Task: estimate the DFT (r2SCAN) result for Au<sub>4</sub>AgIn [C2/m] (+0.8% uniaxial strain parallel to [001]).
Answer: mean density of states in a window of roughly ±0.2 eV centred on E<sub>F</sub> 0.296 states/eV per atom, strain energy per atom 0.265 meV atom⁻¹ and uniaxial normal stress (compression negative) 0.359 GPa

Q: What does DFT (r2SCAN) give for Na<sub>2</sub>CaO<sub>2</sub> [P-3m1]?
A: The electron effective mass is 0.41 mₑ.

Q: What does DFT (LDA) give for CuGeAsSe [R3m] (remark: without LO-TO splitting)?
A: The highest-frequency Γ mode without LO–TO splitting is 287 cm-1.

Task: estimate the DFT (r2SCAN) result for Zr<sub>2</sub>AgIn [P4/mmm].
Answer: formation energy per atom -0.2 eV/atom

Task: estimate the vdW-DF2 result for LaYSc<sub>2</sub>Au<sub>4</sub>Si<sub>4</sub> [C2/m].
Answer: calculated band gap 0.0 eV

Task: estimate the hybrid DFT (HSE06) result for ordered Cd<sub>0.5</sub>Hg<sub>0.5</sub>S [R3m].
Answer: unit cell dimension a 4.177 Å, c-axis lattice parameter 40.87 Å, ρ<sub>calc</sub> 6.085 g/cc, mean distance to the closest neighbouring atom 2.555 Å, shortest Cd–X distance (X in the first shell) 2.550 Å and longest Cd bond length in the first coordination shell 2.553 Å

Task: estimate the DFT (PBEsol) result for ordered Ga<sub>0.4</sub>Al<sub>0.6</sub>Sb [R3m].
Answer: formation energy per atom -0.1 eV/atom

Task: estimate the r²SCAN+SOC result for HfTiSi [P4/nmm].
Answer: calculated band gap 0.0 eV

Q: What does vdW-DF3-opt2 give for HfMoGe [Pnma] (+1.5% uniaxial strain parallel to [010])?
A: The mean density of states in a window of roughly ±0.4 eV centred on E<sub>F</sub> is 0.462 states/eV per atom, the strain energy per atom is 1.421 meV atom⁻¹ and the uniaxial normal stress (compression negative) is 2.019 GPa.

Q: What does DFT (r2SCAN) give for BeHg<sub>4</sub>Se<sub>5</sub> [I-4] (remark: without LO-TO splitting)?
A: The highest-frequency Γ mode without LO–TO splitting is 436 cm-1.

Task: estimate the DFT (r2SCAN) result for Y<sub>3</sub>Zr [Pm-3m].
Answer: minimum optical phonon frequency ω<sub>min</sub> at the Γ point (imaginary modes negative) 101.1 cm-1, electron-phonon coupling constant λ 0.584 and mean free path l<sub>e</sub> of conduction electrons at 300 K 2.405 nm

Q: What does DFT (LDA) give for In<sub>2</sub>Si [C2/m] (remark: doubtful: it includes the strain energy of another functional's geometry)?
A: The formation energy per atom is 0.2 eV/atom.

Task: estimate the TM result for Y<sub>2</sub>TiIn<sub>2</sub> [Immm] (cell parameters taken from Y<sub>2</sub>ScIn<sub>2</sub>).
Answer: mean density of states in a window of roughly ±0.2 eV centred on E<sub>F</sub> 0.898 states/eV per atom, spin polarization around the Fermi energy 15.34 % and largest local spin magnetic moment μ<sub>spin</sub> 1.037 μ_B

Q: What does PET-MAD-S 1.6 (machine-learned potential) give for CaCu<sub>2</sub>SiS<sub>4</sub> [I-42m]?
A: The atomic volume is 19 Å^3/atom.

Q: What does DFT (r2SCAN) give for rhombohedral lanthanum orthoferrite (+2.4% (0001) biaxial strain, out-of-plane dimension fixed)?
A: The largest local spin magnetic moment μ<sub>spin</sub> is 4.092 μ_B, the strain energy per atom is 17.64 meV atom⁻¹ and the mean in-plane stress σ<sub>∥</sub> (positive = tensile) is 9.366 GPa.
As measured, unstrained LaFeO3 (orthorhombic perovskite, Pnma) has an ordered moment of 4.6 μB (for Fe).

Task: estimate the r²SCAN+D3(BJ)-ATM result for ScSb2SeS3Br [Cm] (remark: doubtful: it includes the strain energy of another functional's geometry).
Answer: formation energy per atom -1.0 eV/atom